1. Sr2HfGeO6 (Fm-3m): WC computed electronic band gap 4.5 eV
2. Pt-Au compound PtAu (P-6m2), under uniaxial strain of +0.5% in the [0001] direction: WC computed electronic band gap 0.0 eV; vs experimental value: unstrained Au0.5Pt0.5 (alloy): band gap 0 eV (metallic, no gap)
3. lithium fluoride (Fm-3m): GLLB-SC computed electronic band gap 15.2 eV; vs experimental value: band gap 13.7 eV (single crystal, optical absorption)
4. strontium titanium lead oxide (Sr2TiPbO6) (I4/m): DFT-PBE (remark: doubtful) computed electronic band gap 1.6 eV
5. AuAgSn3 (C2), +2.4% shear strain between [001] and [010]: WC computed electronic band gap 0.0 eV
6. gold lead phosphide (Au2PbP2) (Cmcm), (001) plane strained biaxially by +1.5%: DFT-PBE computed electronic band gap 0.0 eV
7. W2MoO9 (Cmmm), -1.5% biaxial strain in the (001) plane: DFT-PBEsol computed electronic band gap 0.2 eV
8. tungsten titanium oxide (WTiO4) (I-4m2), applied [100]–[001] shear of +3.6%: DFT (LDA) computed electronic band gap 0.0 eV
9. ZnSnO3 (C2/m): HSE06@PBE computed electronic band gap 3.2 eV; vs experimental value: ZnSnO3 (R-3): band gap 3.7 eV (powder, optical absorption)
10. B3AlN4 (P3m1): DFT-HSE06 computed electronic band gap 4.9 eV
11. C5Si (P3m1), (0001) plane strained biaxially by -1.5%: non-SCC DFTB+LJ (tight binding) computed electronic band gap 5.1 eV
12. strontium calcium tungsten sulfide (SrCaW2S6) (P4/mmm): DFT-PBEsol computed electronic band gap 0.0 eV
13. copper manganese bismuth telluride (CuMn2BiTe4) (Cm), (010) plane strained biaxially by +4.5%: DFT-PBE computed electronic band gap 0.0 eV
14. AlB2-type hafnium diboride (P6/mmm), (0001) plane strained biaxially by +0.8%: DFT (LDA) computed electronic band gap 0.0 eV; vs experimental value: unstrained HfB2 (P6/mmm): band gap 0 eV (a metal, no gap)
15. tetragonal diruthenium trisilicide (P-4c2), under uniaxial strain of -3% in the [001] direction: HSE06@PBE computed electronic band gap 0.7 eV; vs experimental value: unstrained Ru2Si3 (tetragonal, P-4c2): band gap 0.44 eV (high-temperature phase, above 1200 K, high-temperature resistivity)
16. Cd3Hg3Be5ZnS12 (P31m), (0001) plane strained biaxially by -1.5%: HSE06@PBE computed electronic band gap 1.7 eV
17. gallium aluminum arsenide (Ga3AlAs4) (Cm): DFT-PBE computed electronic band gap 0.8 eV; vs experimental value: Ga0.75Al0.25As (alloy, F-43m): band gap 1.81 eV (film, 300 K, direct, reflectivity)
18. Ga7AlSb8 (Pmm2), -2.4% biaxial strain in the (001) plane, other dimensions held: DFT-PBEsol computed electronic band gap 0.4 eV
19. sodium lithium sulfate (P6_3): DFT-PBE computed electronic band gap 4.9 eV
20. Bi3SbS6, two-dimensional crystal: DFT-HSE06 computed electronic band gap 1.4 eV
21. scandium gallium nitride (ScGaN2) (R-3m): PBE0 computed electronic band gap 3.4 eV
22. trilithium bismuthide (P6_3/mmc): DFT-PBEsol computed electronic band gap 0.3 eV; vs experimental value: Li3Bi (Fm-3m): band gap 0.7 eV (thermal gap)
23. molybdenum chromium nitride (Mo3CrN4) (C2/m): DFT-PBEsol computed electronic band gap 0.0 eV
24. Cu6ZnGe (P-6m2), +2% uniaxial strain along [0001]: MS2 computed electronic band gap 0.0 eV
25. CdSnAs2 (P3m1), at 2 GPa: DFT-PBE computed electronic band gap 0.0 eV; vs experimental value: CdSnAs2 (I-42d) at ambient pressure: band gap 0.26 eV
26. cesium lithium sulfide (CsLi3S2) (P-3m1), (0001) plane strained biaxially by -1%: DFT (LDA) computed electronic band gap 2.5 eV
27. barium hafnium titanium oxide (BaHfTi2O7) (Imma): DFT-r2SCAN computed electronic band gap 3.0 eV
28. zinc mercury sulfide (ZnHgS2) (P-4m2): GW (G0W0 from PBE) computed electronic band gap 1.1 eV
29. Mg2Zn2STe3 (Pm), biaxially strained by +1.6% in the (001) plane, cell otherwise fixed: DFT-PBEsol computed electronic band gap 0.5 eV
30. CaCdAsI (Pmm2), under 1 GPa pressure: PBE+D3(BJ) computed electronic band gap 1.2 eV
31. tantalum tungsten chromium carbide (TaWCrC) (P-6m2): DFT (LDA) computed electronic band gap 0.0 eV
32. carborundum (P3m1): PBE0@PBE computed electronic band gap 3.3 eV; vs experimental value: SiC (2H, P63mc): band gap 3.3 eV (298 K, indirect, approximate)